First-principles data

Q: What does PET-OMat-S+D3(BJ) (machine-learned potential) give for GaP (gallium phosphide)?
A: The shear modulus (Hill average) is 51.21 GPa, the Young's modulus (Hill average) is 127.2 GPa, the elastic constant C11 is 129.0 GPa, the elastic constant C12 is 58.58 GPa, the elastic constant C44 is 65.80 GPa and the Poisson's ratio (Hill average) is 0.242.
In the lab, GaP (F-43m) shows a shear modulus of 56.5 GPa, a Young's modulus of 142 GPa, a C11 of 141.2 GPa (single crystal, 300 K), a C12 of 62 GPa (zincblende, 300 K), a C44 of 70 GPa and a Poisson's ratio of 0.31 (single crystal).